Computed values

According to r2SCAN meta-GGA, CsCeS2 (R-3m) (remark: the magnetic order is undecided) has a largest site-resolved magnetic moment of 1.00 μ_B, a Js of 0.09 T and a lowest energy among non-FM spin configurations, referenced to FM of 0.0 meV per magnetic atom.
At the r2SCAN meta-GGA level, Pr24Mg7Bi (P4/mmm) (remark: 4f moments left out; the magnetic order is undecided) shows a largest site-resolved magnetic moment of 0.23 μ_B, a Js of 0.00 T, an absolute value of the spin polarization at EF of 6 % and a lowest energy among non-FM spin configurations, referenced to FM of 10 meV per magnetic atom.
According to r2SCAN meta-GGA, Sr2NiSi (R3m) (remark: the magnetic order is undecided) has a largest site-resolved magnetic moment of 0.08 μ_B, a Js of 0.01 T and an absolute value of the spin polarization at EF of 11 %.
At the r2SCAN meta-GGA level, Cr5Al2C3 (R-3m) shows a largest site-resolved magnetic moment of 1.64 μ_B, a Js of 0.00 T, an absolute value of the spin polarization at EF of 0.00 % and a lowest energy among non-FM spin configurations, referenced to FM of -63 meV per magnetic atom.
According to r2SCAN meta-GGA, Ti6Al7 (P4/m) has a largest site-resolved magnetic moment of 0.39 μ_B, a Js of 0.00 T and an absolute value of the spin polarization at EF of 0.00 %.
According to r2SCAN+U, La2FeAlO6 (R-3) has a largest site-resolved magnetic moment of 4.00 μ_B, a Js of 0.00 T and a lowest energy among non-FM spin configurations, referenced to FM of -12 meV per magnetic atom.
At the r2SCAN meta-GGA level, Sc12Ni6Ge (Im-3) shows a largest site-resolved magnetic moment of 0.02 μ_B, a Js of 0.03 T and an absolute value of the spin polarization at EF of 24 %.
According to r2SCAN meta-GGA, Ta2Cr2C3 (C2/m) has a largest site-resolved magnetic moment of 1.32 μ_B, a Js of 0.00 T, an absolute value of the spin polarization at EF of 0.00 % and a lowest energy among non-FM spin configurations, referenced to FM of -55 meV per magnetic atom.
According to r2SCAN meta-GGA, CuMg3O4 (I4/mmm) (remark: the magnetic order is undecided) has a largest site-resolved magnetic moment of 0.65 μ_B, a Js of 0.16 T and a lowest energy among non-FM spin configurations, referenced to FM of 1 meV per magnetic atom.
At the r2SCAN+U level, Sr16HgCo7Te8O48 (P-1) (remark: the magnetic order is undecided) shows a largest site-resolved magnetic moment of 2.62 μ_B, a Js of 0.03 T and a lowest energy among non-FM spin configurations, referenced to FM of -11 meV per magnetic atom.
According to r2SCAN+rVV10, Sc7Ga2Te2 (Imm2) has a largest site-resolved magnetic moment of 0.32 μ_B, a Js of 0.00 T, an absolute value of the spin polarization at EF of 0.00 % and a lowest energy among non-FM spin configurations, referenced to FM of -5 meV per magnetic atom.
Experiment gives LiYbO2 (I41/amd) an ordered moment of 1.26 μB (tetragonal, stretched diamond Yb lattice, for Yb, 0.27 K, neutron powder diffraction). According to r2SCAN meta-GGA, LiYbO2 (I4_1/amd) (remark: the magnetic order is undecided) has a largest site-resolved magnetic moment of 0.94 μ_B and a Js of 0.24 T.
Experiment gives MnSb2O6 (P-31m) a saturation moment per atom of 0.5444 μB (powder, in a saturating field, 2.4 K, pulsed-field magnetisation up to 25 T). Experiment gives MnSb2O6 (P321) an ordered moment of 4.12 μB (for Mn, 6 K, neutron powder diffraction). At the r2SCAN+U level, MnSb2O6 (P-31m) shows a largest site-resolved magnetic moment of 4.37 μ_B, a Js of 0.00 T and a lowest energy among non-FM spin configurations, referenced to FM of -4 meV per magnetic atom.
At the r2SCAN meta-GGA level, Ti2NbO6 (Cmmm) shows a largest site-resolved magnetic moment of 0.45 μ_B, a Js of 0.06 T, an absolute value of the spin polarization at EF of 88 % and a lowest energy among non-FM spin configurations, referenced to FM of -10 meV per magnetic atom.
At the r2SCAN meta-GGA level, Ag8Mg3Ga4MoF28 (Pm) shows a largest site-resolved magnetic moment of 1.68 μ_B, a Js of 0.00 T and a lowest energy among non-FM spin configurations, referenced to FM of -27 meV per magnetic atom.
Experiment gives LaCu3Cr4O12 (Im-3) an ordered moment of 1.6 μB (for Cr, 5 K, neutron powder diffraction). According to r2SCANh, LaCu3Cr4O12 (Im-3) has a largest site-resolved magnetic moment of 2.28 μ_B, a Js of 0.00 T and a lowest energy among non-FM spin configurations, referenced to FM of -83 meV per magnetic atom.
When Co20Al3B6 (Fm-3m) is measured, the ordered moment is 0.6 μB (for Co, thermomagnetic measurement) and the saturation moment per atom is 0.41 μB (Cr23C6 type). At the r2SCAN meta-GGA level, Co20Al3B6 (Fm-3m) shows a largest site-resolved magnetic moment of 1.51 μ_B, a Js of 0.96 T, an absolute value of the spin polarization at EF of 41 % and a lowest energy among non-FM spin configurations, referenced to FM of 56 meV per magnetic atom.
At the r2SCAN meta-GGA level, Sc2IrO6 (P321) shows a largest site-resolved magnetic moment of 1.14 μ_B, a Js of 0.00 T and a lowest energy among non-FM spin configurations, referenced to FM of -54 meV per magnetic atom.
According to r2SCAN meta-GGA, BaSrMo2O6 (Fm-3m) has a largest site-resolved magnetic moment of 0.80 μ_B, a Js of 0.00 T, an absolute value of the spin polarization at EF of 0.00 % and a lowest energy among non-FM spin configurations, referenced to FM of -111 meV per magnetic atom.
According to r2SCAN meta-GGA, MoCrBe4 (P-3m1) has a largest site-resolved magnetic moment of 2.58 μ_B, a Js of 0.00 T, an absolute value of the spin polarization at EF of 0.00 % and a lowest energy among non-FM spin configurations, referenced to FM of -325 meV per magnetic atom.
According to r2SCAN meta-GGA, C15 HfCo2 has a largest site-resolved magnetic moment of 1.34 μ_B, a Js of 0.58 T, an absolute value of the spin polarization at EF of 10 % and a lowest energy among non-FM spin configurations, referenced to FM of 71 meV per magnetic atom.
As measured, Gd2Ti2O7 (Fd-3m) has an ordered moment of 1.9 μB (pyrochlore, for Gd, 0.25 K, less ordered Gd sublattice (1/4 of sites), 4-k model, neutron diffraction). At the r2SCAN+U level, Gd2Ti2O7 (Fd-3m) shows a largest site-resolved magnetic moment of 6.82 μ_B, a Js of 0.00 T and a lowest energy among non-FM spin configurations, referenced to FM of -3 meV per magnetic atom.
According to r2SCAN meta-GGA, HoFeSi3 (Cmmm) (remark: 4f moments left out) has a largest site-resolved magnetic moment of 1.26 μ_B, a Js of 0.00 T, an absolute value of the spin polarization at EF of 0.00 % and a lowest energy among non-FM spin configurations, referenced to FM of -5 meV per magnetic atom.
According to r2SCAN+U, Ca5MnO6 (C2/m) (remark: the magnetic order is undecided) has a largest site-resolved magnetic moment of 4.36 μ_B and a lowest energy among non-FM spin configurations, referenced to FM of 0.0 meV per magnetic atom.